alpha-LiFe5O8: theory against experiment

Net moment. Calculations give 0.357 μB/atom with r²SCAN+U and 0.357 μB/atom with r²SCAN. In the lab it is 0.34 μB (saturation moment per atom, absolute saturation, 0 K).

Volume. Calculations give 10.37 Å³/atom with r²SCAN+U and 10.21 Å³/atom with r²SCAN. In the lab it is 10.32 Å³/atom (diffraction).

Curie temperature. Calculations give 932 K with r²SCAN linear response, Monte Carlo and 929 K with r²SCAN. Measurements give 645 °C, or 918 K, 943 K and 903 K.

Density. Calculations give 4.74 g/cm³ with r²SCAN+U and 4.81 g/cm³ with r²SCAN. Measurements give 4.752 g/cm³ (inverse spinel) and 4.75 g/cm³ (ordered structure, x-ray).